Calculated properties

Q: What does Stillinger-Weber (force field) give for triclinic ordered Zn0.2Cd0.8S0.6Te0.4 (P1)?
A: The volume is 27.1 Å3/atom.

Q: What does r2SCAN+rVV10 give for CaLa2GeO (P4/mmm)?
A: The volume is 23.2 Å3/atom.

Q: What does PET-OMat-S (machine-learned potential) give for monoclinic LaIn2BiTe4 (P2/m)?
A: The volume is 36.5 Å3/atom.

Task: estimate the r²SCAN result for hexagonal NbPdGa (P6_3/mmc).
Answer: volume 15.7 Å3/atom

Q: What does DFT-LDA give for CaSnF6 (P312) (at 8 GPa)?
A: The volume is 12.3 Å3/atom.

Task: estimate the HSE result for β-HgS (F-43m) (+0.5% uniaxial strain along [001]).
Answer: volume 26.1 Å3/atom
Measurements on unstrained HgS (F-43m) find a volume of 25.05 Å³/atom (diffraction).

Task: estimate the SevenNet-l3i5 (machine-learned potential) result for rhombohedral SrRuPb2O6 (R-3).
Answer: volume 15.5 Å3/atom

Task: estimate the PET-OMat-S (machine-learned potential) result for rhombohedral B2PSb (R3m).
Answer: volume 15.0 Å3/atom